{"formula": "WC-type WN", "experimental value": "volume = 10.23 Å³/atom (diffraction)", "xc": "rSCAN", "V/N [A^3/atom]": 10.2}
{"formula": "Ba2ZrTiO6", "sg": "P4/mmm, #123", "case": "P = 4 GPa", "xc": "DFT (PBEsol)", "V/N [A^3/atom]": 13.4}
{"formula": "NaTe2O6", "sg": "Fd-3m, #227", "xc": "MACE-MPA-0 (machine-learned potential)", "V/N [A^3/atom]": 16.0}
{"formula": "NbPtTe4", "sg": "P2/m, #10", "xc": "PBE+D3(BJ)", "V/N [A^3/atom]": 25.7}
{"formula": "A15 Mo3Al", "xc": "EAM (force field)", "V/N [A^3/atom]": 16.5}
{"formula": "La3ScO6", "sg": "Cm, #8", "xc": "DFT (PBE)", "V/N [A^3/atom]": 16.8}
{"formula": "BiSb", "sg": "P63mc, #186", "xc": "PET-MAD-S 1.6 (machine-learned potential)", "V/N [A^3/atom]": 40.9}
{"formula": "In2Al3As4Sb", "sg": "R3m, #160", "case": "under uniaxial strain of +0.8% in the [11-20] direction", "xc": "MACE-MPA-0 (machine-learned potential)", "V/N [A^3/atom]": 26.9}
{"formula": "Pb2HfZrO6", "sg": "I4mm, #107", "xc": "SevenNet-0 (machine-learned potential)", "V/N [A^3/atom]": 14.9}
{"formula": "ZrTiO4", "sg": "I-4m2, #119", "case": "-1% isotropic strain within the (001) plane", "xc": "DFT (r2SCAN)", "V/N [A^3/atom]": 12.8}
{"formula": "HfNb3WC5", "sg": "R3m, #160", "xc": "PET-MAD-S 1.6 (machine-learned potential)", "V/N [A^3/atom]": 11.3}
{"formula": "TaWN2", "sg": "Pmm2, #25", "case": "+3% isotropic strain within the (010) plane", "xc": "vdW-DF2", "V/N [A^3/atom]": 11.8}
{"formula": "Cr3Si-type Mo3Pt", "case": "under uniaxial strain of -2.4% in the [111] direction", "experimental value": "unstrained Mo3Pt (Pm-3n): volume = 15.50 Å³/atom (diffraction)", "xc": "EAM (force field)", "V/N [A^3/atom]": 15.9}
{"formula": "Sn2Ge3Si3", "sg": "Cm, #8", "case": "under uniaxial strain of +1.6% in the [001] direction", "xc": "DFT (LDA)", "V/N [A^3/atom]": 24.4}
{"formula": "Mg2ZnO3", "sg": "P-3m1, #164", "case": "-1.2% isotropic strain within the (0001) plane", "xc": "PET-OMAD-S+D3(BJ) (machine-learned potential)", "V/N [A^3/atom]": 9.1}
{"formula": "γ-Nb4N3", "sg": "I4/mmm, #139", "case": "-0.8% isotropic strain within the (001) plane", "xc": "DFT (LDA)", "V/N [A^3/atom]": 11.2}
{"formula": "Sc2GaN3", "sg": "P-3m1, #164", "xc": "MACE-MPA-0 (machine-learned potential)", "V/N [A^3/atom]": 10.9}
{"formula": "Y2In3AlN6", "sg": "Amm2, #38", "xc": "DFT (r2SCAN)", "V/N [A^3/atom]": 12.8}
{"formula": "Ti2CN", "sg": "Pmm2", "case": "+0.8% uniaxial strain along [010]", "xc": "DFT (PBE)", "V/N [A^3/atom]": 10.4}
{"formula": "InScZnO4", "sg": "R3m, #160", "case": "-0.8% isotropic strain within the (11-20) plane", "xc": "DFT (PBEsol)", "V/N [A^3/atom]": 12.5}
{"formula": "MgZn2O3", "sg": "P3m1, #156", "case": "P = 16 GPa", "xc": "DFT (PBEsol)", "V/N [A^3/atom]": 10.7}
{"formula": "FeB-type YNi", "sg": "Pnma", "case": "at 5 GPa", "experimental value": "YNi (Pnma) at ambient pressure: volume = 20.34 Å³/atom (diffraction)", "xc": "DFT (PBEsol)", "V/N [A^3/atom]": 18.3}
{"formula": "V2PtNiSi4", "sg": "Pm, #6", "xc": "PET-OMat-S (machine-learned potential)", "V/N [A^3/atom]": 13.9}
{"formula": "K2MoCl3Br3", "sg": "R3m, #160", "xc": "PET-OMat-S (machine-learned potential)", "V/N [A^3/atom]": 31.0}
{"formula": "Cu2ZnPbS4", "sg": "I-4", "xc": "DFT (PBEsol)", "V/N [A^3/atom]": 20.2}
{"formula": "La5Sb3", "sg": "P63/mcm, #193", "xc": "PBE+D3(BJ)", "V/N [A^3/atom]": 32.2}
{"formula": "GeSi2N4", "sg": "P21/m, #11", "case": "-2% isotropic strain within the (001) plane", "xc": "DFT (PBE)", "V/N [A^3/atom]": 11.0}
{"formula": "Al2In2BiAs2Sb", "sg": "Pmm2, #25", "xc": "DFT (r2SCAN)", "V/N [A^3/atom]": 29.4}
{"formula": "Ga3ScO6", "sg": "Cm, #8", "case": "-1.2% isotropic strain within the (001) plane", "xc": "DFT (PBE)", "V/N [A^3/atom]": 11.5}
{"formula": "Cd5S4Se", "sg": "R3m, #160", "xc": "r²SCAN+D4", "V/N [A^3/atom]": 25.8}
{"formula": "GeSiO4", "sg": "Pmma, #51", "xc": "DFT (PBEsol)", "V/N [A^3/atom]": 19.2}
{"formula": "Mn3Fe3GaGe", "sg": "P4mm, #99", "xc": "DFT (PBE)", "V/N [A^3/atom]": 12.1}